First-principles data

Q: What does r²SCAN give for B2 PdIn (+1.5% strain applied along the [111] axis)?
A: The mean atomic volume is 17.5 Å^3/atom.

Task: estimate the optPBE-vdW result for Ga3AlP2Sb2 [P3m1] (-1% uniaxial strain along [11-20]).
Answer: mean atomic volume 25.5 Å^3/atom

Task: estimate the LDA result for wurtzite CdO (+1.5% (10-10) biaxial strain).
Answer: mean atomic volume 15.9 Å^3/atom
In experiments on unstrained CdO (Fm-3m), the volume is 12.95 Å³/atom (diffraction).

Q: What does PBEsol+D3(BJ) give for tetragonal AgInSe2?
A: The mean atomic volume is 26.4 Å^3/atom.
Measurements on it find a volume of 27.00 Å³/atom (diffraction).